compound; space group; system; method; remark; result; observed
zinc-blende SiGe; -; +5.4% shear strain between [110] and [001]; MACE-MPA-0 (machine-learned potential); -; "ΔE vs. the undeformed cell 10.69 meV atom⁻¹; shearing stress 2.908 GPa"; -
ThMoB4; Cmmm, #65; -; PET-MAD-S 1.6 (machine-learned potential); -; mean atomic volume 11.2 Å^3/atom; volume 11.35 Å³/atom (diffraction)
Ge2SeTe; P4/mmm, #123; at 2 GPa; PET-MAD-S 1.6 (machine-learned potential); without LO-TO splitting; maximum zone-center phonon frequency (no LO-TO splitting) 92 cm^-1; -
Cr3O; P-31c; +1.2% uniaxial strain along [0001]; PBEsol; doubtful; mean transverse strain ε_trans -0.465 %; -
SnGeSi2O8; Imm2, #44; +1% biaxial strain in the (001) plane; PBEsol; -; "m_h* (harmonic average over directions) 1.357 m0; ΔE vs. the undeformed cell 1.876 meV atom⁻¹; average in-plane stress (tensile positive) 3.584 GPa"; -
Cd2PCl; P3m1, #156; -; PBE; -; calculated E_g 0.00 eV; -
CoNi3Ge2Si2; Pm, #6; +3% uniaxial strain along [010]; PBEsol; -; "DOS near E_F (about ±0.2 eV) 0.307 states/eV per atom; ΔE vs. the undeformed cell 1.336 meV atom⁻¹; σ (uniaxial, tension positive) 1.368 GPa"; -
ZrTi3O8; P-4m2, #115; +3% uniaxial strain along [001], other dimensions held; PET-MAD-S 1.6 (machine-learned potential); -; "ΔE vs. the undeformed cell 6.745 meV atom⁻¹; σ (uniaxial, tension positive) 5.942 GPa"; -